First-principles data

Crystal, Symmetry, System, Method, Remark, Cell volume per atom [Å^3/atom], measured
copper aluminum selenide, #156, -, r2SCAN+SOC, -, 21.9, CuAlSe2 (I-42d): volume 21.54 Å³/atom (diffraction)
Rh3Pd3Zn3In2Ga, Cmm2, -, HSEsol, -, 14.4, -
tin(IV) oxide, #61, under biaxial strain of +1.5% in the (001) plane, rigid-ion Morse (force field), -, 11.7, unstrained SnO2 (P42/mnm): volume 11.91 Å³/atom (diffraction)
TaWPd6, #65, -, HSE06, -, 14.9, -
Mg2Sn3S3Se2, #166, -, HSE06, -, 23.1, -
YScAl4, #216, -, SOGGA, -, 18.8, -
ZrZn5, #65, -, r2SCAN-L, -, 15.8, -
ordered In0.5Ga0.5As, #8, under biaxial strain of +1.5% in the (001) plane, PBEsol, -, 25.8, -
TaW2Mo, #71, -, HSE06, -, 16.2, -
K2CaCdSb2, P-4m2, -, LDA, -, 32.1, -
ullmannite-type IrSbSe, -, -, PBEsol, -, 19.7, -
beryllium monosulfide, #136, -, PET-OMat-S (machine-learned potential), -, 15.2, -
In2GaNAs2, #44, -, optB88-vdW, -, 22.8, -
Sr2Au4ZnAgAl4, #12, 1 GPa, r²SCAN, -, 20.7, -
BaLaCuO4, I4mm, +3% biaxial strain in the (001) plane, r²SCAN, -, 14.4, -
PbSH2, Cm, -, rVV10, -, 20.9, -
InAl7N5As2P, #6, -, HSE06, -, 14.7, -
TiCo2In, #225, -, r²SCAN, doubtful, 13.8, -
BaMn2Sb2, I4/mmm, +2% uniaxial strain along [100], PBEsol, not the ground state, 24.8, -
HfAg, Pmma, -, PBEsol, -, 18.7, -
MgTaN2, #141, -, LDA, -, 9.9, -
Ge5C3, #8, under biaxial strain of +2% in the (001) plane, PET-OMat-S (machine-learned potential), -, 15.2, -
lead zirconium oxide, #11, -, r²SCAN, -, 14.0, "PbZrO3 (Pbam): volume 14.27 Å³/atom (100 K, diffraction)"
alpha-quartz SiO2, P3221, at 8 GPa, non-SCC DFTB (tight binding), -, 10.4, SiO2 (P3121) at ambient pressure: volume 12.58 Å³/atom (diffraction)
Co2HfSi2, #139, under biaxial strain of +1.5% in the (100) plane, PBEsol, -, 13.2, -
Y6InBiCO, #216, -, SCAN, -, 22.6, -
CuHg2GaTe2SeS, P1, -, r2SCAN+SOC, -, 27.1, -
LaAuGa6, #123, 5 GPa, r²SCAN, -, 18.7, -
Sc2S, #129, under biaxial strain of -0.75% in the (100) plane, r2SCAN-L, -, 20.1, -
LaTa2Ir2, #139, -, MS2, -, 20.8, -
Sn3InO, Pm-3m, +2% biaxial strain in the (001) plane, PBEsol, -, 23.1, -
Ba2SrNAs, #123, -, HISS+SOC, -, 29.8, -